DFT results

Calculations on tetragonal CdSc2O4 [No. 111] with WC yield a calculated energy gap of 2.7 eV.
Calculations on tetragonal CoPtNi2Si4 [No. 107] (ordered, space group I4mm, 20% unlike pairs) with SG4 yield a mean atomic volume of 12 Å³/atom.
Calculations on rhombohedral MnCr2GeSe6 [No. 146] with DFT-r2SCAN yield a net spin moment of 1.0 μ_B/atom.
With DFT-HSE06, we obtain for rhombohedral In6GaSb7 [No. 146] a mean atomic volume of 34 Å³/atom.
Calculations on monoclinic BaSiP2O8 [No. 12] with BEEF-vdW yield a calculated energy gap of 5.7 eV.
Calculations on Gd2S3-type Y2O3 (+1.6% (001) biaxial strain) with DFT-PBEsol (remark: doubtful) yield a harmonic mean of the directional hole effective masses of 1.227 m₀.
With DFT-HSE06, we obtain for Hf3Si [Pmmn] a D(E) averaged from about 0.2 eV below to about 0.2 eV above E_F of 0.374 states/eV per atom.
With DFT-PBEsol, we obtain for orthorhombic MgSnS2 [No. 25] a calculated energy gap of 0.0 eV.
Calculations on monoclinic Cd3Zn2Se3Te2 [No. 8] (-2.25% strain applied along the [100] axis) with TASK yield a calculated direct gap E_g,dir of 1.780 eV.
Calculations on rhombohedral Y3Ni3Mg2N2 [No. 166] with DFT-PBEsol (remark: without LO-TO splitting) yield a highest Γ-point phonon frequency of 561 cm-1.
With DFT-r2SCAN, we obtain for hexagonal Hf4AuHgC2 [No. 187] a lattice parameter a of 3.287 Å, a c of 14.29 Å, a mass per unit volume of 14.10 g/cc and an average nearest-neighbor distance of 2.452 Å.
Calculations on cubic RhCo [No. 221] with WC (remark: doubtful: it includes the strain energy of another functional's geometry) yield a ΔE (vs. C2/m phase) of 129.1 meV atom⁻¹.
With PET-MAD-S 1.6 (machine-learned potential), we obtain for WPO5 [C2/c] (remark: doubtful: it relaxed to a cell whose proportions differ from the given one's by over 8%) a Hill-averaged shear modulus G_H of 55.35 GPa, a modulus of elasticity (Hill average) of 133.7 GPa, a Poisson's ratio (Hill) of 0.208, an isotropic aggregate V_P of 5.146 km/s, a transverse wave speed c_T in a polycrystalline solid of 3.125 km/s and an elastic Debye temperature θ_D of 444.9 K.
With HSE06+BSE, we obtain for tetragonal NaAlSe2 [No. 122] a real part of the complex refractive index at 589 nm with excitonic effects of 2.444.
With DFT-PBEsol, we obtain for orthorhombic VCrB2 [No. 38] a mean atomic volume of 8 Å³/atom.
With DFT-HSE06, we obtain for rhombohedral SrAu4Sb2 [No. 166] (remark: doubtful: it includes the strain energy of another functional's geometry) an E_form of -0.4 eV atom⁻¹.
Calculations on Fe2Ni9Pb [P4/mmm] with PBEsol+DMFT yield a largest persistent d-electron local moment in the paramagnet of 2.597 μ_B and a max. d-shell μ_inst of 2.800 μ_B.
With DFT-PBEsol, we obtain for hexagonal ZrNi2In3 [No. 191] a D(E) averaged from about 0.2 eV below to about 0.2 eV above E_F of 0.509 states/eV per atom.
Calculations on monoclinic ordered ZrS1.5Se0.5 [No. 6] with N12 yield a calculated energy gap of 0.7 eV.
With HLE17, we obtain for hexagonal NaNbS2 [No. 187] (-2% (0001) biaxial strain) a m_e* of 0.65 m₀.
Experimentally, unstrained BaCd2P2 (P-3m1) has a band gap of 1.46 eV (powder, photoluminescence). With TPSS, we obtain for trigonal BaCd2P2 [No. 164] (+3% biaxial strain parallel to (11-20), zero out-of-plane strain) a calculated direct gap E_g,dir of 0.557 eV.
With DFT-HSE06, we obtain for monoclinic CsGaSe2 [No. 15] a calculated direct gap E_g,dir of 3.554 eV and a harmonic mean of the directional hole effective masses of 1.385 m₀.
With DFT-HSE06, we obtain for tetragonal TaNb6 [No. 139] (+2.4% (001) biaxial strain) a mean in-plane stress σ_∥ (positive = tensile) of 4.681 GPa.
Calculations on epsilon carbide (Fe3C) (-0.75% (0001) biaxial strain) with DFT-PBEsol yield an energy relative to the unstrained structure of 1.199 meV atom⁻¹ and a mean in-plane stress σ_∥ (positive = tensile) of -2.681 GPa.